Simulation summary

C6H4Br2O2Se (Pc), P = 1.5 GPa by CHGNet 0.3.0+D3(BJ) (machine-learned potential) -> cell volume per atom 12.1 Å³ per atom; vs lab value: C6H4Br2O2Se (Pc) at ambient pressure: volume = 13.96 Å³/atom (120 K, diffraction)
β-TaRu, P = 3 GPa by r²SCAN -> cell volume per atom 15.6 Å³ per atom; vs lab value: TaRu (Pm-3m) at ambient pressure: volume = 16.19 Å³/atom (diffraction)
C8H8O2Te2 (P-1) by HSE06+D3(BJ) -> cell volume per atom 11.7 Å³ per atom
LiB3S5 (P1) by PET-OMat-S (machine-learned potential) -> cell volume per atom 18.7 Å³ per atom